Simulation summary

formula	symmetry	system	measured	functional	remark	result
blue gold (AuIn2)	-	-	volume = 22.91 Å³/atom (diffraction)	optB86b-vdW	-	volume per atom 24.2 Å³/atom
α-MnMoO4	C2/m	-	a = 10.469, b = 9.516, c = 7.143 Å (single crystal, single-crystal X-ray diffraction, on the paper's own axes)	SCAN	-	a 10.444 angstrom; unit-cell edge length b 9.443 angstrom; cell length c 7.124 angstrom; lattice angle β 106.80 degrees
SrBi2Nb2O9	Cmc21	-	volume = 13.53 Å³/atom (diffraction)	revPBE	-	volume per atom 15.0 Å³/atom
spinel CdFe2O4	Fd-3m, no. 227	-	-	B3LYP	-	volume per atom 12.1 Å³/atom
CsDyCdSe3	Cmcm	on the r2SCAN+rVV10 structure	band gap = 2.51 eV (single crystal, (001) face)	G0W0@r2SCAN	4f levels left out	calculated direct gap Eg^dir 3.71 eV
rock-salt BaSe	Fm-3m	-	volume = 35.94 Å³/atom (diffraction)	rVV10	-	volume per atom 36.9 Å³/atom
KF	Fm-3m, no. 225	r²SCAN-relaxed geometry	band gap = 10.8 eV	DD-r2SCANH	-	calculated direct gap Eg^dir 12.16 eV
CeCo3B2	P6/mmm, no. 191	-	a = 5.057 Å (298 K)	B3LYP	-	a 5.250 angstrom; cell length c 2.937 angstrom
orthorhombic perovskite NdGaO3	-	-	-	HSE	-	formation enthalpy -2.76 eV per atom
Li3N	P6/mmm, no. 191	-	formation enthalpy = -164 kJ/mol	r²SCAN	-	formation enthalpy -0.45 eV per atom
AgInTe2	I-42d, no. 122	-	formation enthalpy = -115 kJ/mol (at 298 K, by electromotive force measurements)	AM05	-	formation enthalpy -0.25 eV per atom
alpha-CaF2	-	-	volume = 13.59 Å³/atom (diffraction)	r2SCAN+D3	-	volume per atom 13.3 Å³/atom
YAg2	I4/mmm, no. 139	-	-	SCAN	-	volume per atom 20.9 Å³/atom
RbCoF3	Pm-3m, no. 221	-	-	revPBE	-	volume per atom 15.3 Å³/atom
Li2BeF4	R-3, no. 148	r²SCAN-relaxed geometry	-	diffusion Monte Carlo	-	energy required to separate the solid into free neutral atoms 4.82 eV per atom
NaInTe2	I4/mcm	-	a = 8.33, c = 7.27 Å (diffraction)	vdW-DF3-opt2	-	a 8.260 angstrom; cell length c 7.187 angstrom
Zr2InC MAX phase	P6_3/mmc, no. 194	-	-	vdW-DF2	-	isotropic shear modulus 71.1 GPa; polycrystalline Young's modulus E 173 GPa; ν_iso 0.220; elastic stiffness constant C11 218 GPa; elastic stiffness constant C12 54.8 GPa; elastic stiffness constant C13 49.7 GPa
cubic BaSnO3	Pm-3m, no. 221	-	bulk modulus = 146 GPa (cubic, ceramic)	HSE06+D3	-	bulk modulus K 170 GPa
rock-salt RbCl	Fm-3m, no. 225	-	shear modulus = 7.63 GPa, Young's modulus = 21 GPa (cubic, polycrystal, 293 K), Poisson's ratio = 0.268 (298.15 K), C11 = 36.1 GPa (single crystal, 300 K), C12 = 6.45 GPa (300 K)	vdW-DF3-opt2	-	isotropic shear modulus 8.85 GPa; polycrystalline Young's modulus E 22.8 GPa; ν_iso 0.291; elastic stiffness constant C11 45.9 GPa; elastic stiffness constant C12 4.3 GPa; elastic stiffness constant C13 4.3 GPa
tetragonal TlSe	I4/mcm	on the r2SCAN+rVV10 structure	band gap = 0.73 eV (tetragonal, single crystal, indirect, optical absorption)	G0W0@r2SCAN	-	calculated VBM–CBM gap 0.74 eV
B2 FeAl	-	-	ordered moment = 0 μB (for Fe)	r2SCAN-L	-	Fe spin magnetic moment ms 1.42 Bohr magnetons
Bi2Fe4O9	Pbam, no. 55	-	a = 7.975, b = 8.441, c = 6.004 Å (orthorhombic Pbam, 200 K, neutron powder diffraction, on the paper's own axes)	RPBE	-	a 8.198 angstrom; unit-cell edge length b 8.703 angstrom; cell length c 6.136 angstrom
rock-salt EuTe	Fm-3m	-	bulk modulus = 40 GPa (high-pressure compression)	BEEF-vdW	-	bulk modulus K 29 GPa
SrHI3O9	P21/c	-	-	r2SCAN0	-	calculated VBM–CBM gap 5.78 eV